Computed values

With PW91, we obtain for F substituting for O (next to 1 Hf and 2 Zr) in HfZrO4 [I-4m2] (25% F) (remark: doubtful: the moment doesn't fit the electron count, so bands are partly filled on this k-mesh) a calculated widest gap in the density of states around E_F of 3.750 eV and a calculated gap between the highest occupied and lowest unoccupied levels of 0.000 eV. Calculations on Cu_Mg (site 3 of 3) in Mg2ZnO3 [P-6m2] (1 of 16 replaced) with AM05 (remark: doubtful) yield a calculated widest gap in the density of states around E_F of 1.041 eV. With r2SCAN+rVV10, we obtain for Cl_O (next to 3 Sn) in HfSnO4 [P-3m1] (1 of 16 replaced) a calculated widest gap in the density of states around E_F of 2.359 eV and a calculated gap between the highest occupied and lowest unoccupied levels of 0.000 eV. With hybrid DFT (HSE06), we obtain for neutral S_i in Cd3Hg2S4Se [Cm] (30-atom host supercell) (remark: doubtful) a calculated widest gap in the density of states around E_F of 0.894 eV. Calculations on neutral O_i in ordered Ge0.25Si0.75 [P-4m2] (32-atom host supercell) with PBE0@PBE yield a calculated widest gap in the density of states around E_F of 1.726 eV and a calculated gap between the highest occupied and lowest unoccupied levels of 1.726 eV. With hybrid DFT (HSE06), we obtain for ordered Mg0.75Zn0.25O [Pm-3m] a calculated widest gap in the density of states around E_F of 3.934 eV and a calculated gap between the highest occupied and lowest unoccupied levels of 3.934 eV. Calculations on wurtzite cadmium telluride with PBE0 yield a calculated widest gap in the density of states around E_F of 2.176 eV and a calculated gap between the highest occupied and lowest unoccupied levels of 2.176 eV. Experimentally, CdTe (P63mc) has a band gap of 1.47 eV (film, UV-Vis absorption). Calculations on neutral V_Ga (site 4 of 5) in Ga5AlAs4Sb2 [P1] (24-atom host supercell) with DFT (r2SCAN) yield a calculated widest gap in the density of states around E_F of 0.599 eV and a calculated gap between the highest occupied and lowest unoccupied levels of 0.000 eV. Calculations on neutral V_Te (site 1 of 2) in Cd5S2SeTe2 [Cm] (30-atom host supercell) with DFT (r2SCAN) yield a calculated widest gap in the density of states around E_F of 0.685 eV and a calculated gap between the highest occupied and lowest unoccupied levels of 0.685 eV. Calculations on a neutral Sn vacancy in a sheet of Sn2GeSe6 (27-atom cell) with PBE+D3(BJ) yield a calculated widest gap in the density of states around E_F of 0.456 eV and a calculated gap between the highest occupied and lowest unoccupied levels of 0.456 eV. Calculations on a neutral Ba vacancy (site 2 of 2) in Ba3HfTi2O9 [Pmm2] (30-atom cell) with hybrid DFT (HSE06) yield a calculated widest gap in the density of states around E_F of 2.401 eV, a calculated gap between the highest occupied and lowest unoccupied levels of 0.647 eV, a net spin magnetisation per cell of 2 μ_B and a maximum local spin moment of 0.668 μ_B. Calculations on As substituting for Se in InGaSeTe [R3m] (under -2.4% of biaxial strain in the (0001) plane (on the ordered crystal's own axes), 1 in 7) with PBE+D3(BJ) yield a calculated widest gap in the density of states around E_F of 0.481 eV and a calculated gap between the highest occupied and lowest unoccupied levels of 0.000 eV. With hybrid DFT (HSE06), we obtain for Zn substituting for B in BN [F-43m] (1 in 27) a calculated widest gap in the density of states around E_F of 5.046 eV and a calculated gap between the highest occupied and lowest unoccupied levels of 0.000 eV. Experimentally, undoped BN (zincblende, F-43m) has a band gap of 6.4 eV (300 K). Calculations on Bi2O2S [I4/mmm] with hybrid DFT (HSE06) yield a calculated widest gap in the density of states around E_F of 1.520 eV and a calculated gap between the highest occupied and lowest unoccupied levels of 1.520 eV. With DFT (r2SCAN), we obtain for Ga3Sb2P [Imm2] a calculated widest gap in the density of states around E_F of 0.513 eV and a calculated gap between the highest occupied and lowest unoccupied levels of 0.513 eV. With hybrid DFT (HSE06), we obtain for Ga2AlN3 [P3m1] a calculated widest gap in the density of states around E_F of 3.468 eV and a calculated gap between the highest occupied and lowest unoccupied levels of 3.468 eV. Experimentally, Ga2AlN3 (alloy, P63mc) has a band gap of 4.09 eV (film, photoluminescence peak).